Computed values

formula; space group; system; theory; remark; result; observed
Ir₂RuSi₈Ti; P2/m, #10; under an applied pressure of 4 GPa; r2SCAN; -; "unit-cell edge length a 6.311 Å; b-axis length 3.815 Å; c-axis length 7.762 Å; crystallographic density Dx 6.966 g cm⁻³; mean nearest-neighbor separation 2.452 Å; avg. NN distance at the Ir site (8 neighbors) 2.447 Å"; -
Cd₃Mg₂S₄Se; Imm2, #44; -; PET-OMat-S (machine-learned potential); -; volume 20.3 Å³/atom; -
Au₂BaO₄Sn; P-3m1, #164; -; WC; -; calculated E_gap 0.00 eV; -
NbO₈RuV₂; Cm, #8; -; PBEsol; -; "near-Fermi-level density of states (DOS, window half-width ≈ 0.4 eV) 0.355 states/eV per atom; degree of spin polarisation around EF 40.64 %; max. atomic spin moment ms 0.715 μB"; -
N₂O₃Zr₃; Cmcm, #63; biaxial ε∥ = +2.4%, (001) plane; PBE; -; me* 1.01 m₀; -
HfN₂Zr; P4/nmm, #129; +3.6% shear, axes [100] and [001]; PBEsol; -; "mean nearest-neighbor separation 2.234 Å; minimum first-shell coordination distance d_min of Zr 2.262 Å; maximum distance from Zr to its first-shell neighbors 2.301 Å"; -
MgGeSn2O6; R3; -; rev-vdW-DF2; -; calculated lowest direct band-gap energy E_dir 2.115 eV; -
SnSi3O8; P-4m2; -; LAK; -; me* 0.69 m₀; -
N₃O₄Sc₃Si₂; I-4m2, #119; under an applied pressure of 2.5 GPa; r2SCAN; -; volume 9.4 Å³/atom; -
O₆ScY₃; Cmc2₁, #36; -; TPSS; doubtful: it includes the strain energy of another functional's geometry; total energy with respect to the P3m1 structure -32.18 meV atom⁻¹; -
wurtzite ZnS; P63mc; started as wurtzite; HSE06@PBE; -; calculated E_gap 3.38 eV; band gap 3.91 eV (2H, 2 K, gap at Gamma)
AsNa₃S₄; P-42₁c, #114; -; PBE; -; "crystallographic density Dx 2.485 g cm⁻³; mean nearest-neighbor separation 2.466 Å; unit-cell edge length a 7.101 Å; c-axis length 7.213 Å; d_avg (S site to first-shell neighbours) 2.204 Å"; a = 7.041, c = 7.142 Å (298 K, powder XRD)
CaNb₂O₆; P4₂/mnm, #136; biaxial ε∥ = -3.6%, (001) plane; PET-OMAD-S (machine-learned potential); -; volume 11.9 Å³/atom; unstrained CaNb2O6 (Pbcn): volume 12.41 Å³/atom (diffraction)
NdRh3C; Pm-3m; +0.75% biaxial strain in the (001) plane; revPBE; 4f levels left out; calculated E_gap 0.00 eV; -
Ba₃Mo₂O₇; I4/mmm, #139; biaxial ε∥ = -2%, (110) plane; PET-OMAD-S (machine-learned potential); -; volume 14.0 Å³/atom; -
Ag9InSn2; P2; -; PBEsol; doubtful; volume 18.1 Å³/atom; -
BiF₁₂K₂Sb; Cmmm, #65; uniaxial strain ε = -1.5% along [100]; PBEsol; doubtful; "b-axis length 7.694 Å; minimum first-shell coordination distance d_min of K 2.608 Å; maximum distance from K to its first-shell neighbors 2.633 Å"; -
W3GeSi5; Cm; -2% biaxial strain in the (010) plane; PBE; doubtful; near-Fermi-level density of states (DOS, window half-width ≈ 0.2 eV) 0.091 states/eV per atom; -
CdMnO₂; R-3m, #166; biaxial ε∥ = +1.5%, (0001) plane; PBE; not the ground state; volume 12.6 Å³/atom; -
spinel Co₃S₄; -; uniaxial strain ε = -1.5% along [001]; PBEsol; -; "crystallographic density Dx 5.317 g cm⁻³; mean nearest-neighbor separation 2.125 Å; minimum first-shell coordination distance d_min of Co 2.088 Å; maximum distance from Co to its first-shell neighbors 2.225 Å; mean transverse strain ε_trans 0.520 %"; unstrained Co3S4 (spinel, Fd-3m): density 4.87 g/cm³ (X-ray density)
KLuS2; R-3m; +3% biaxial strain in the (10-10) plane; r2SCAN+rVV10; -; "strain energy 13.90 meV atom⁻¹; direction-averaged in-plane stress σip (positive for tension) 2.950 GPa"; -
MoS₄Sn; P-4m2, #115; -; MACE-MPA-0 (machine-learned potential); doubtful; volume 19.6 Å³/atom; -
GaIn₂Sb₃; P3m1, #156; uniaxial strain ε = -2% along [0001]; PBEsol; -; volume 32.3 Å³/atom; -
Ag3CuNi2Sn2; Pm; +1% uniaxial strain along [001]; LDA; doubtful: the average over energy may be far from the value at the Fermi level itself, and can even change the other way; near-Fermi-level density of states (DOS, window half-width ≈ 0.2 eV) 0.454 states/eV per atom; -
As₂Ga₄PSb; P-42m, #111; -; PBE; -; formation energy from the elements -0.28 eV per atom; -
Al₂CsZn₂; I4/mmm, #139; -; LDA; without LO-TO splitting; highest Γ-point phonon frequency 238 cm-1; -
GeSiW; Cmcm, #63; biaxial ε∥ = -1%, (010) plane; r2SCAN; doubtful; near-Fermi-level density of states (DOS, window half-width ≈ 0.2 eV) 0.116 states/eV per atom; -
GaIn₃Se₄; P3m1, #156; -; MACE-MPA-0+D3(BJ) (machine-learned potential); without LO-TO splitting; highest Γ-point phonon frequency 253 cm-1; -
FeGa2Te4; P-42m; at 1.5 GPa; PBE; -; relative change in volume ΔV/V0 -4.336 %; -
Sb₄Si₃; P6₃, #173; -; LAK; doubtful: it includes the strain energy of another functional's geometry; formation energy from the elements 0.46 eV per atom; -
Al₂AsP; P3m1, #156; biaxial ε∥ = +0.75%, (0001) plane; GFN1-xTB (tight binding); -; "strain energy 1.071 meV atom⁻¹; direction-averaged in-plane stress σip (positive for tension) 1.044 GPa"; -
cubic perovskite CdCl₃Tl; -; -; PET-OMAD-S (machine-learned potential); without LO-TO splitting; highest Γ-point phonon frequency 264 cm-1; -